Computed values

At the vdW-DF2 level, Bi<sub>4</sub>Ag<sub>2</sub>Mg<sub>2</sub>Sr<sub>3</sub> (space group P-3m1) shows a V/N of 34 Å³ per atom. According to r2SCAN+D3(BJ)-ATM, C<sub>6</sub>H<sub>6</sub>O<sub>4</sub> (space group P2<sub>1</sub>) (at 2 GPa) has a V/N of 8 Å³ per atom. Measurements on C6H6O4 (P21) at ambient pressure find a volume of 9.73 Å³/atom (173 K, diffraction). At the PET-OMat-S (machine-learned potential) level, AlFeOsTi (space group F-43m) shows a V/N of 13 Å³ per atom. According to DFT (PBEsol), Au<sub>7</sub>Co<sub>3</sub> (space group C2/m) has a V/N of 15 Å³ per atom. According to HSE06+D3, C20H16Br2 (space group P-1) (+1.6% biaxial strain in the (001) plane) has a V/N of 11 Å³ per atom. As measured, unstrained C20H16Br2 (P-1) has a volume of 10.60 Å³/atom (133 K, diffraction). At the DFT (PBEsol) level, Al<sub>5</sub>CoNb (space group P4/mmm) shows a V/N of 15 Å³ per atom. At the rVV10 level, TaZrHfTe<sub>6</sub> (space group Cm) shows a V/N of 30 Å³ per atom. At the vdW-DF3-opt1 level, alpha-niobium dioxide (space group I4<sub>1</sub>/a) (biaxially strained by -1% in the (001) plane) shows a V/N of 12 Å³ per atom. Experimentally, unstrained NbO2 (I41/a) has a volume of 11.71 Å³/atom (diffraction). At the MACE-MPA-0 (machine-learned potential) level, Zn<sub>2</sub>Pb<sub>2</sub>SeTe<sub>3</sub> (space group P-4m2) shows a V/N of 36 Å³ per atom. At the HSE06 hybrid DFT level, Al<sub>5</sub>CoRu<sub>5</sub>Nb (space group I-4m2) (at 6 GPa) shows a V/N of 13 Å³ per atom. At the HSE06+D3 level, HRhS2 (space group Pmn21) shows a V/N of 16 Å³ per atom. According to DFT (PBEsol), Hf2Zr2C3O (space group R-3m) (at 15 GPa) has a V/N of 12 Å³ per atom. According to PET-OMat-S (machine-learned potential), Ge<sub>3</sub>SnSe<sub>2</sub>Te<sub>2</sub> (space group P4mm) has a V/N of 27 Å³ per atom. At the r2SCAN meta-GGA level, Cu<sub>2</sub>MgBaP<sub>2</sub> (space group P-3m1) (biaxially strained by +3% in the (10-10) plane) shows a V/N of 19 Å³ per atom. According to MACE-MPA-0+D3(BJ) (machine-learned potential), lutetium(III) sulfide (space group R-3m) has a V/N of 24 Å³ per atom. According to SevenNet-0 (machine-learned potential), Nb<sub>2</sub>WTiO<sub>8</sub> (niobium tungsten titanium oxide) (space group Cmmm) has a V/N of 12 Å³ per atom. According to SevenNet-l3i5+D3(BJ) (machine-learned potential), KCdCO3Cl (space group P-6m2) has a V/N of 17 Å³ per atom. According to r2SCAN meta-GGA, Ga<sub>4</sub>PAsSb<sub>2</sub> (space group Cm) has a V/N of 25 Å³ per atom. At the PET-MAD-S 1.6 (machine-learned potential) level, Mo<sub>6</sub>Ta (space group I4/mmm) shows a V/N of 16 Å³ per atom. According to revTPSS, Cu<sub>4</sub>ZrIn (space group F-43m) has a V/N of 14 Å³ per atom. At the DFT (PBEsol) level, Hg3ZnTe4 (space group Pmm2) shows a V/N of 33 Å³ per atom. According to HSE06 hybrid DFT, Cs2YBiS4 (space group P2/m) has a V/N of 30 Å³ per atom. At the r2SCAN+D3(BJ) level, C<sub>18</sub>H<sub>10</sub>F<sub>6</sub> (space group P-1) shows a V/N of 10 Å³ per atom. Experimentally, it has a volume of 10.45 Å³/atom (183 K, diffraction). At the DFT (PBEsol) level, InIr<sub>2</sub>Ca<sub>2</sub> (space group Immm) shows a V/N of 22 Å³ per atom.